DFT results

HSE06+D3(BJ) predicts that SOBr2 (space group No. 11) has a theoretical band gap of 3.6 eV.

r²SCAN gives ordered Cd0.6Hg0.4S0.8Te0.2 (space group No. 44) (-1.5% isotropic strain within the (100) plane) an E_strained − E_unstrained of 3.033 meV per atom and a mean in-plane stress σ∥ (positive = tensile) of -1.176 GPa.

r²SCAN predicts that HfMo2C2N (space group No. 156) has an atomic volume of 11 Å³ per atom.

GGA-PBEsol predicts that Sc2RuFe (space group No. 123) has a N(E) within ~0.2 eV of EF of 1.171 states/eV per atom, a degree of spin polarisation around EF of -52.89 %, a G_VRH of 53.13 GPa, a Young's modulus (Voigt–Reuss–Hill average) of 136.5 GPa, a C11 of 175.3 GPa and a C12 of 63.62 GPa.

TASK gives Cu3TaS3Se (space group No. 160) an electron effective mass of 1.29 m_0.

BEEF-vdW gives LaAg (space group No. 63) an atomic volume of 30 Å³ per atom. Experimentally, LaAg (Pm-3m) has a volume of 26.58 Å³/atom (diffraction).

MACE-MPA-0 (machine-learned potential) gives In2Al2NSb3 (space group R3m) an atomic volume of 27 Å³ per atom.

r²SCAN gives TlKF2 (space group No. 166) a minimum optical phonon frequency ω_min at the Γ point (imaginary modes negative) of 43.03 1/cm.

optB88-vdW predicts that Ni2SiO4 (space group Fd-3m) (+1.6% biaxial strain in the (110) plane) has a max. atomic spin moment ms of 1.564 μ_B. In experiments on unstrained Ni2SiO4 (Pnma), the ordered moment is 2.03 μB (for Ni, 2 K, neutron powder diffraction).

GFN1-xTB (tight binding) predicts that B5PAs3Sb (space group R3m) has a bulk modulus B0 of 151 GPa.

PET-OMAD-S (machine-learned potential) predicts that NiAs-type BaO (space group P63/mmc) has an atomic volume of 20 Å³ per atom.

HSEsol gives PtGeSi (space group No. 216) a minimum optical phonon frequency ω_min at the Γ point (imaginary modes negative) of 70.30 1/cm.

r²SCAN predicts that Co2RuSi2 (space group No. 139) (+1% isotropic strain within the (001) plane) has an ε⊥ (normal to the (001) plane) of -1.153 %.

HSE gives Mg3ZnTe4 (space group P-43m) a theoretical lowest direct band-gap energy E_dir of 2.773 eV.

PET-MAD-S 1.6+D3(BJ) (machine-learned potential) predicts that bromosilane (SiH3Br) (space group No. 31) (remark: without LO-TO splitting) has a top zone-centre optical mode of 2296 1/cm.

SCAN+rVV10 predicts that InAl4N5 (space group R-3m) (at 8 GPa) has an atomic volume of 9 Å³ per atom.

r²SCAN+rVV10 predicts that PtGeSe2Te2 (space group No. 2) (remark: doubtful: it relaxed to a cell whose proportions differ from the given one's by over 8%) has a bulk modulus B0 of 35 GPa.

GGA-PBEsol gives K2H2Se (space group No. 15) a minimum optical phonon frequency ω_min at the Γ point (imaginary modes negative) of -98.24 1/cm, an average ε∞ of 3.516 and a mean long-wavelength refractive index of 1.875.

r²SCAN predicts that Ni6SnAs (space group No. 123) has a ΔEf of -0.1 eV per atom.

HSE gives CaMgS2 (space group P4/mmm) a theoretical lowest direct band-gap energy E_dir of 3.287 eV.

HSE12s predicts that TaRuNiCu (space group No. 2) has an atomic volume of 13 Å³ per atom.

GGA-PBEsol predicts that MgBe2P2 (space group No. 164) has a bulk modulus B0 of 93 GPa.

HSE predicts that Sc2LaBiO6 (space group Cc) has a theoretical band gap of 4.5 eV.

r²SCAN predicts that Ba2CdO3 (space group C2/c) (on the lattice of Ba2ZnO3) has a mean nearest-neighbour (NN) spacing of 2.247 Å and an average distance from the Cd site to its 4 nearest neighbors of 2.132 Å.